Q: What does HSE06 give for AgIn2PSe2 (I-4m2)?
A: The theoretical band gap Eg is 0.86 eV.

Task: estimate the linear response in r²SCAN result for LaRhCd3 (Pnma) (spin-orbit: if heavy).
Answer: electron-phonon coupling constant 0.64

Q: What does r2SCAN give for InGa2Te3 (C2/m)?
A: The ε∞ (r2SCAN) is 8.81.

Task: estimate the r²SCAN, with independent particles result for ScHfSb (P4/nmm).
Answer: extinction coefficient κ of the film at a wavelength of 248 nm 2.14 and film n at 248 nm 2.21

Q: What does r²SCAN+U give for LiTiO(PO4) (Pnma)?
A: The cell volume per atom is 10.7 Å3/atom.
As measured, LiTiO(PO4) (Pnma) has a volume of 10.67 Å³/atom (diffraction).

Q: What does r²SCAN with independent particles and HSE06's gap, at long wavelengths give for zircon-type ScPO4?
A: The zero-frequency birefringence at the independent-particle level is 0.097 and the static refractive index in the independent-particle approximation is 1.81.

Task: estimate the r²SCAN+rVV10 result for In4Te3 (Pnnm).
Answer: lattice contribution to the thermal conductivity along a at room temperature (Boltzmann transport, r2SCAN functional) 0.61 W/m-K, b-axis lattice thermal conductivity at room temperature from the Boltzmann transport equation with r2SCAN 0.49 W/m-K, lattice thermal conductivity κL in the c direction at room temperature from the phonon BTE with the r2SCAN functional 0.91 W/m-K, mean free path above which phonons carry half of the heat at room temperature (Boltzmann transport, r²SCAN) 29.5 nm, isotropic average of the lattice thermal conductivity tensor at room temperature without isotopic disorder (phonon Boltzmann equation, r2SCAN meta-GGA) 0.67 W/m-K and four-phonon (4ph) share of scattering among the phonons responsible for heat transport at room temperature from the Peierls–Boltzmann equation in r2SCAN 17.0 %

Task: estimate the r2SCAN result for a (111)-oriented KC2O2N5 surface (P-1).
Answer: surface energy γ 0.16 J/m²

Task: estimate the r2SCAN result for ordered Ti2Ga2.5Al0.5 (P4/m).
Answer: heat of formation -0.51 eV atom⁻¹

Q: What does r2SCAN give for Hf3ZrN4 (P63/mmc)?
A: The heat of formation is -1.91 eV atom⁻¹.

Q: What does HSE06 give for Pr2W3O12 (C2/c)?
A: The heat of formation is -2.65 eV atom⁻¹.

Q: What does r2SCAN give for VPtAl (P6_3/mmc)?
A: The cell volume per atom is 14.7 Å3/atom.